Computed values

formula, space group, system, method, remark, result, lab value
GdLaO3, P63/mmc, -, PBEsol+SOC, -, mean electron mass 0.46 m_e, -
SnSe2, "Pa-3, #205", -, LDA, -, energy of formation -0.21 eV/atom, "SnSe2 (P-3m1): formation enthalpy -120 kJ/mol (298 K, thermochemical tables)"
GaCo2Fe, "Fm-3m, #225", -, r2SCAN+SOC, -, net moment 1.29 μB/atom, saturation moment per atom 1.29 μB (at 4.2 or 5 K)
AlYLa2O6, "I4/m, #87", using the La2ScAlO6 cell parameters, r²SCAN, -, computed smallest direct gap 3.911 eV, -
Ga3Zn3Cd2, "R32, #155", -, r²SCAN, -, energy of formation 0.15 eV/atom, -
ordered In3P0.5Sb1.5Bi, "Cm, #8", -, r²SCAN, -, volume 34.6 Å³/atom, -
fergusonite LuNbO4, C2/c, +2% uniaxial strain along [010], HSE12s+SOC, doubtful, mean electron mass 1.39 m_e, -
Ag3AsS3Te, "R3m, #160", -, PBEsol, -, computed band gap 0.33 eV, -
Pd2AsTe3, P-3m1, -, HISS, -, volume 23.1 Å³/atom, -
Pd4Ag, R-3m, "+2% uniaxial strain along [11-20], other dimensions held", r²SCAN, "doubtful: the average over energy may be far from the value at the Fermi level itself, and can even change the other way", density of states within about 0.2 eV of the Fermi level 1.611 states/eV per atom, -
ordered Sn0.5Ge0.5Te2, "P-42c, #112", -, MACE-MPA-0 (machine-learned potential), -, bulk modulus 16 GPa, -
Mo10B4AsP, "I422, #97", "+2% strain along [100], no Poisson relaxation", LDA, -, density of states within about 0.4 eV of the Fermi level 0.692 states/eV per atom, -
L12 Pt3Ga, Pm-3m, +6.75% shear strain between [110] and [001], LDA, -, density of states within about 0.2 eV of the Fermi level 0.641 states/eV per atom; mean Fermi velocity 3.539 10⁵ m/s; energy relative to the unstrained cell 24.11 meV/atom; shear stress 7.825 GPa, -
C8H4As2, "P21/c, #14", under an applied pressure of 3 GPa, HSE06+D3(BJ), doubtful, computed band gap 1.17 eV, -
SnCu4Mn, "R3m, #160", -, PBEsol, -, energy of formation 0.05 eV/atom, -
HfWSi2C4, P3m1, P3m1 order with 30% unlike pairs, r²SCAN, -, computed band gap 0.00 eV, -